Task: estimate the r2SCAN result for Sn<sub>3</sub>Y in P4/mmm.
Answer: average DOS within approximately ±0.4 eV of the Fermi level 0.475 states/eV per atom and highest Γ-point phonon frequency of the simulation cell 148.0 cm⁻¹

Task: estimate the PBEsol result for AlC<sub>2</sub>Nb<sub>2</sub>Ti in P6<sub>3</sub>/mmc.
Answer: average DOS within approximately ±0.4 eV of the Fermi level 0.302 states/eV per atom

Q: What does PBEsol give for Ag<sub>2</sub>AuBa<sub>3</sub>Mg<sub>6</sub>Pt<sub>3</sub> in Fmm2 ((010) in-plane biaxial strain of +3%, no out-of-plane cell relaxation) (remark: doubtful: the average over energy may be far from the value at the Fermi level itself, and can even change the other way)?
A: The average DOS within approximately ±0.4 eV of the Fermi level is 0.442 states/eV per atom.

Task: estimate the BLYP result for C<sub>6</sub>HfSi<sub>2</sub>Ta<sub>3</sub> in P3m1.
Answer: average DOS within approximately ±0.4 eV of the Fermi level 0.262 states/eV per atom

Q: What does PBEsol give for AlPbPd<sub>2</sub> in P2<sub>1</sub>/c?
A: The average DOS within approximately ±0.4 eV of the Fermi level is 0.334 states/eV per atom, the modulus of rigidity (Hill average) is 38.64 GPa, the isotropic Young's modulus in the Voigt–Reuss–Hill (VRH) scheme is 104.2 GPa, the Voigt-Reuss-Hill Poisson ratio ν<sub>VRH</sub> is 0.348, the longitudinal wave speed c<sub>L</sub> in a polycrystal is 4.004 km/s and the speed of sound (shear waves, polycrystal) is 1.934 km/s.

Q: What does PBEsol give for Co<sub>6</sub>IrTi<sub>5</sub> in Cmmm (same cell size and shape as IrCo<sub>6</sub>Ni<sub>5</sub>)?
A: The average DOS within approximately ±0.4 eV of the Fermi level is 1.069 states/eV per atom.

Q: What does LDA give for Ag8Al2P in C2/m (on the lattice of Pd8Al2P)?
A: The average DOS within approximately ±0.4 eV of the Fermi level is 0.300 states/eV per atom.

Q: What does r2SCAN give for Ge<sub>3</sub>Sc<sub>4</sub>Si in P-1 (ordered P-1 structure with 25% unlike-atom pairs)?
A: The average DOS within approximately ±0.4 eV of the Fermi level is 0.479 states/eV per atom and the energy difference ΔE with respect to the Cm ordered configuration is -1.836 meV/atom.

Task: estimate the LDA result for Mo<sub>9</sub>Ta<sub>2</sub> in C2/m ([001], [010] shear strain component = +0.75%).
Answer: average DOS within approximately ±0.4 eV of the Fermi level 0.536 states/eV per atom

Task: estimate the r2SCAN result for AsSb<sub>2</sub>SeY<sub>4</sub> in Imma (ordered Imma structure with 62% unlike-atom pairs).
Answer: average DOS within approximately ±0.4 eV of the Fermi level 0.248 states/eV per atom and energy difference ΔE with respect to the P2/m ordered configuration 20.62 meV/atom

Q: What does TM give for BaMn2N3 in Cmcm?
A: The average DOS within approximately ±0.4 eV of the Fermi level is 0.581 states/eV per atom.

Task: estimate the PBEsol result for Al<sub>4</sub>NbO<sub>10</sub>Zr in Amm2.
Answer: average DOS within approximately ±0.4 eV of the Fermi level 0.279 states/eV per atom

Task: estimate the PBEsol result for Cr<sub>3</sub>S<sub>8</sub>Ta in R-3m (120° spin structure).
Answer: average DOS within approximately ±0.4 eV of the Fermi level 0.610 states/eV per atom, largest atomic spin magnetic moment 2.187 μ_B and energy relative to the ferromagnetically initialized state 51.35 meV per Cr atom

Task: estimate the SCAN+rVV10 result for CuIr<sub>3</sub>Zn<sub>4</sub> in Fmmm.
Answer: average DOS within approximately ±0.4 eV of the Fermi level 0.428 states/eV per atom

Q: What does PBEsol give for AuMg<sub>3</sub>Rh<sub>4</sub> in I4<sub>1</sub>/amd (under an applied pressure of 7.5 GPa)?
A: The average DOS within approximately ±0.4 eV of the Fermi level is 0.800 states/eV per atom.

Task: estimate the mBEEF result for AgCuGeHgSe<sub>4</sub> in Aem2.
Answer: average DOS within approximately ±0.4 eV of the Fermi level 0.266 states/eV per atom

Task: estimate the optB86b-vdW result for Hf<sub>4</sub>MoS<sub>8</sub>Te<sub>2</sub> in P3m1.
Answer: average DOS within approximately ±0.4 eV of the Fermi level 0.341 states/eV per atom

Task: estimate the r2SCAN+D3(BJ)-ATM result for Al<sub>2</sub>B<sub>5</sub>InN<sub>8</sub> in P3m1.
Answer: average DOS within approximately ±0.4 eV of the Fermi level 0.184 states/eV per atom

Q: What does rSCAN give for RuCu3Al8 in C222?
A: The average DOS within approximately ±0.4 eV of the Fermi level is 0.377 states/eV per atom.

Task: estimate the r2SCAN+rVV10 result for PtSe<sub>8</sub>Ta<sub>2</sub>W in P-6m2.
Answer: average DOS within approximately ±0.4 eV of the Fermi level 0.510 states/eV per atom

Task: estimate the MGGAC result for AsGa<sub>2</sub>P<sub>5</sub>Sb<sub>4</sub> in P3m1 (same cell size and shape as Ga<sub>2</sub>Al<sub>4</sub>P<sub>5</sub>As).
Answer: average DOS within approximately ±0.4 eV of the Fermi level 0.376 states/eV per atom

Task: estimate the PBEsol result for Ca<sub>2</sub>GeNb<sub>2</sub>Sn in Cmcm (+0.5% [010] uniaxial strain).
Answer: average DOS within approximately ±0.4 eV of the Fermi level 0.626 states/eV per atom, elastic strain energy 0.152 meV/atom and axial stress under uniaxial loading (tensile positive) 0.410 GPa

Task: estimate the r2SCAN+D3(BJ) result for As<sub>5</sub>Ga in Cc (under an applied pressure of 6 GPa).
Answer: average DOS within approximately ±0.4 eV of the Fermi level 0.279 states/eV per atom

Task: estimate the LAK result for HfGa2-type Al<sub>2</sub>Ti (under an applied pressure of 15 GPa).
Answer: average DOS within approximately ±0.4 eV of the Fermi level 0.356 states/eV per atom

As measured, IrLa2O6Zn (P21/c) has an ordered moment of 0.87 μB (monoclinic double perovskite, for Ir, 1.8 K, neutron powder diffraction).
Task: estimate the PBEsol result for IrLa<sub>2</sub>O<sub>6</sub>Zn in P2<sub>1</sub>/c.
Answer: average DOS within approximately ±0.4 eV of the Fermi level 0.531 states/eV per atom, spin polarisation near the Fermi level -29.72 % and largest atomic spin magnetic moment 0.520 μ_B

Q: What does PBEsol give for orthorhombic Al<sub>6</sub>Mn ([001], [100] shear strain component = +3.6%)?
A: The average DOS within approximately ±0.4 eV of the Fermi level is 0.349 states/eV per atom, the elastic strain energy is 3.472 meV/atom and the τ is 2.056 GPa.

Task: estimate the PBEsol result for C<sub>8</sub>Si<sub>3</sub>TiW<sub>4</sub> in P3m1.
Answer: average DOS within approximately ±0.4 eV of the Fermi level 0.447 states/eV per atom

Task: estimate the r2SCAN result for Pt<sub>5</sub>Si<sub>3</sub> in Pbam.
Answer: average DOS within approximately ±0.4 eV of the Fermi level 0.289 states/eV per atom, modulus of rigidity (Hill average) 34.35 GPa, isotropic Young's modulus in the Voigt–Reuss–Hill (VRH) scheme 97.10 GPa, Voigt-Reuss-Hill Poisson ratio ν<sub>VRH</sub> 0.414, longitudinal wave speed c<sub>L</sub> in a polycrystal 4.004 km/s and speed of sound (shear waves, polycrystal) 1.537 km/s

Task: estimate the optPBE-vdW result for GePb<sub>4</sub>Si<sub>7</sub> in P3m1.
Answer: average DOS within approximately ±0.4 eV of the Fermi level 0.361 states/eV per atom

Q: What does PBEsol give for Ag<sub>5</sub>Al<sub>6</sub> in Immm?
A: The average DOS within approximately ±0.4 eV of the Fermi level is 0.325 states/eV per atom.

Q: What does r2SCAN give for Mg<sub>4</sub>STe<sub>5</sub>Zn<sub>2</sub> in P3m1 (same cell size and shape as Mg<sub>4</sub>Sn<sub>2</sub>STe<sub>5</sub>)?
A: The average DOS within approximately ±0.4 eV of the Fermi level is 0.137 states/eV per atom.

Q: What does MS-B86bl give for FeZn<sub>6</sub> in Fm-3m (nonmagnetic calculation)?
A: The average DOS within approximately ±0.4 eV of the Fermi level is 0.441 states/eV per atom.